DFT results

crystal & symmetry & case & expt. & method & result \\
\hline
Fe3Co2Cu7 & P-4m2 & - & - & PBEsol & cell parameter a 3.592 Å; c 10.52 Å; D_calc 8.931 g/cc; mean nearest-neighbor separation 2.480 Å; smallest first-neighbour distance of cobalt 2.450 Å; maximum distance from Co to its first-shell neighbors 2.540 Å \\
YMo₄N₅ & P4/mmm & +3% uniaxial strain along [001] & - & PBEsol & cell parameter a 7.238 Å; c 3.371 Å; D_calc 5.103 g/cc; mean nearest-neighbor separation 1.941 Å; smallest first-neighbour distance of molybdenum 1.895 Å; maximum distance from Mo to its first-shell neighbors 1.939 Å \\
gamma-LiBO₂ & - & - & a = 4.196, c = 6.511 Å (X-ray diffraction); LiBO2 (phase not stated): density = 2.18 g/cm³ (298 K, monoclinic) & PBE & cell parameter a 4.213 Å; c 6.611 Å; D_calc 2.816 g/cc; mean nearest-neighbor separation 1.613 Å \\
Ti₃CrN₄ & C2/m & - & - & PBEsol & cell parameter a 9.703 Å; lattice constant b 2.964 Å; c 5.100 Å; D_calc 5.787 g/cc; mean nearest-neighbor separation 2.045 Å; conventional-cell β 100.1 degrees \\
ordered W₀.₅Mo₀.₅SSe & P3m1 & -2.4% biaxial strain in the (0001) plane & - & PBE+D3(BJ) & cell parameter a 3.137 Å; c 12.56 Å; D_calc 7.787 g/cc; mean nearest-neighbor separation 2.433 Å; smallest first-neighbour distance of sulfur 2.389 Å; maximum distance from S to its first-shell neighbors 2.397 Å \\
SnSi11 & C222 & at 6 GPa & - & r2SCAN & cell parameter a 2.649 Å; lattice constant b 6.773 Å; c 20.68 Å; D_calc 3.828 g/cc; mean nearest-neighbor separation 2.459 Å; smallest first-neighbour distance of tin 2.649 Å \\
shandite-type Ni₃Tl₂S₂ & - & - & - & PBEsol & cell parameter a 5.419 Å; c 13.70 Å; D_calc 9.278 g/cc; mean nearest-neighbor separation 2.318 Å; smallest first-neighbour distance of thallium 2.709 Å; maximum distance from Tl to its first-shell neighbors 2.768 Å \\
MgDyCr & Pnma & - & - & PBE & cell parameter a 6.796 Å; lattice constant b 4.586 Å; c 8.956 Å \\
TaNbO₅ & I4mm & - & - & r2SCAN & cell parameter a 5.250 Å; c 9.582 Å; D_calc 4.451 g/cc; mean nearest-neighbor separation 1.905 Å \\
ordered W₀.₅Mo₀.₅S₀.₇₅Se₁.₂₅ & P3m1 & - & - & PBE+D3(BJ) & cell parameter a 3.230 Å; c 24.99 Å; D_calc 7.727 g/cc; mean nearest-neighbor separation 2.469 Å \\
CuI & - & sheet & - & PBE & cell parameter a 4.120 Å; mean nearest-neighbor separation 2.671 Å; thickness between the outermost atoms 3.401 Å \\
DyRe₂Fe₁₀ & Immm & - & - & PBE & cell parameter a 4.687 Å; lattice constant b 8.444 Å; c 8.609 Å \\